DFT results

According to PBE+rVV10L, beta-trigermanium tetranitride has a computed smallest direct gap of 1.708 eV.
According to DFT-PBE, Bi2TiWO8 (bismuth titanium tungsten oxide) (C2) has a mean W-site bond distance (CN = 4) of 1.868 Å.
Experiment gives unstrained MnTe (P63/mmc) a volume of 25.25 Å³/atom (diffraction). According to DFT-PBE, α-MnTe (P63/mmc) (-1% biaxial strain in the (0001) plane) has a V/N of 22.9 Å³/atom.
At the r2SCAN+rVV10 level, C5GeSi6 (P3m1) (remark: doubtful) shows a near-Fermi-level density of states (DOS, window half-width ≈ 0.4 eV) of 0.135 states/eV per atom.
According to DFT-HSE06, GeO8Si2Sn (Cmmm) (remark: doubtful: it includes the strain energy of another functional's geometry) has a relative energy vs. Immm ordering of -4.503 meV per atom.
At the PET-OMat-S (machine-learned potential) level, AsGa2InSb2 (Imm2) shows a formation energy from the elements of -0.18 eV per atom.
At the vdW-DF-C09 level, CoNi2Cu2 (I4/mmm) shows a near-Fermi-level density of states (DOS, window half-width ≈ 0.2 eV) of 1.335 states/eV per atom, an electron spin polarization in an energy window around E_F of -67.44 % and a highest spin magnetic moment among all atomic sites of 1.619 Bohr magnetons.
In experiments on Bi2CdO4 (I41/amd) at ambient pressure, the volume is 17.49 Å³/atom (293 K, diffraction). According to DFT-PBE, Bi2CdO4 (bismuth cadmium oxide) (I4/mmm) (at 4 gigapascals) has a V/N of 15.1 Å³/atom.
According to DFT-r2SCAN, INNa2 (P-6m2) has a V/N of 24.0 Å³/atom.
At the DFT-r2SCAN level, ordered Ge0.5Si2.5N4 (Pm) (uniaxially strained by -1% along [010]) shows a computed band gap of 4.78 eV.
According to MACE-MPA-0 (machine-learned potential), TiNbAl4 intermetallic (F222) has a V/N of 16.7 Å³/atom.
According to AM05, AlInO3 (aluminum indium oxide) (R3c) has a computed smallest direct gap of 2.423 eV.
According to revPBE, WVN2 (tungsten vanadium nitride) (P3m1) (under +3.6% shear between [1-100] and [11-20]) has a near-Fermi-level density of states (DOS, window half-width ≈ 0.2 eV) of 0.868 states/eV per atom, a strain energy E_s of 3.574 meV per atom and a τ of 2.667 GPa.
According to DFT-PBEsol, ScAl2GaN4 (scandium aluminum gallium nitride) (Cm) (at 7.5 gigapascals) has a V/N of 11.1 Å³/atom.
According to DFT-PBEsol, Ge3Sb4 (P63/m) (remark: without LO-TO splitting) has a highest-frequency Γ mode without LO–TO splitting of 212 cm^-1.
At the DFT-r2SCAN level, Y2ScInN4 (yttrium scandium indium nitride) (Cm) shows a total (electronic + ionic) dielectric constant of 55.2.
At the PBE+D3(BJ) level, Rb2Cs2Se3S3 (Cm) shows a V/N of 33.3 Å³/atom.
In the lab, CaCoO6Si2 (C2/c) shows a = 9.806, b = 8.95, c = 5.243 Å (single crystal, single-crystal X-ray diffraction, on the paper's own axes). According to DFT-r2SCAN, CaCoO6Si2 pyroxene (ferromagnetic order) has an a-axis length of 9.873 Å, a b-axis length of 8.910 Å, a cell length c of 5.188 Å, a crystallographic density D_x of 3.791 g/cc, a mean nearest-neighbour distance of 1.730 Å and a conventional-cell β of 105.4 °.
At the revPBE level, FeCo2NiB4 (iron cobalt nickel boride) (Pm) (biaxially strained by -4.5% in the (100) plane) shows a near-Fermi-level density of states (DOS, window half-width ≈ 0.2 eV) of 0.280 states/eV per atom, an electron spin polarization in an energy window around E_F of -19.51 % and a highest spin magnetic moment among all atomic sites of 0.388 Bohr magnetons.
Experimentally, GaP (wurtzite, P63mc) has a band gap of 2.13 eV (nanostructure, 4 K). At the r2SCAN0 level, wurtzite gallium monophosphide shows a computed band gap of 3.04 eV.
At the PBE+D3(BJ) level, CdI2-type stannic selenide (uniaxial strain ∥ [11-20]: +2.25%, transverse dimensions constant) shows a mean nearest-neighbour distance of 2.727 Å, a minimum first-shell distance around Sn of 2.727 Å and a longest center-to-vertex distance in the Sn coordination polyhedron of 2.754 Å.
At the PET-OMAD-S (machine-learned potential) level, PbCdSSe (R3m) (+3% biaxial strain in the (11-20) plane, other dimensions held) shows a strain energy E_s of 17.10 meV per atom and an average in-plane stress (σ_xx + σ_yy)/2 (tensile > 0) of 3.506 GPa.
At the DFT-HSE06 level, HfTiMo2S8 (C2/m) shows a computed band gap of 0.00 eV.
At the DFT-PBEsol level, HfSn3O8 (hafnium tin oxide) (Cm) shows a crystallographic density D_x of 6.453 g/cc, a mean nearest-neighbour distance of 1.991 Å, an a-axis length of 13.13 Å, a b-axis length of 3.957 Å, a cell length c of 6.866 Å and a conventional-cell β of 107.0 °.
According to vdW-DF-cx, magnesium tin nitride (I-42d) has a formation energy from the elements of -0.59 eV per atom.
According to SevenNet-0 (machine-learned potential), Sr2CaO3 (strontium calcium oxide) (P-3m1) has a compression modulus of 86 GPa.
At the DFT-PBEsol level, Nb2Ti3N5 (Immm) (on the lattice of Hf2Ti3N5) shows a mean nearest-neighbour distance of 2.141 Å and a mean Nb-site bond distance (CN = 6) of 2.201 Å.
According to DFT-PBE, ordered In0.5Al0.5N (P3m1) ((0001) biaxial strain, ε_∥ = +2%, ε_⊥ = 0) has a strain energy E_s of 10.91 meV per atom and an average in-plane stress (σ_xx + σ_yy)/2 (tensile > 0) of 6.398 GPa.
According to HSEsol, a two-dimensional crystal of Ti3SnS8 (titanium tin sulfide) has a computed smallest direct gap of 0.459 eV.
According to rev-vdW-DF2, Ge2Sc2Te5 (P-3m1) (uniaxially strained by -3.6% along [0001]) has a hole effective mass (harmonic mean over directions) of 0.317 mₑ, a strain energy E_s of 5.982 meV per atom and a uniaxial normal stress (compression negative) of -1.889 GPa.
According to DFT-PBEsol, Ge2Si2TaW (C2/m) (biaxially strained by +3% in the (010) plane) (remark: doubtful: the k-mesh, or the interpolation on it, may be too coarse) has a near-Fermi-level density of states (DOS, window half-width ≈ 0.2 eV) of 0.283 states/eV per atom.
According to RPBE, Al3As2P (I-4m2) has an isotropic aggregate V_S of 3.658 km/s and a θ_D from elastic constants of 424.5 K.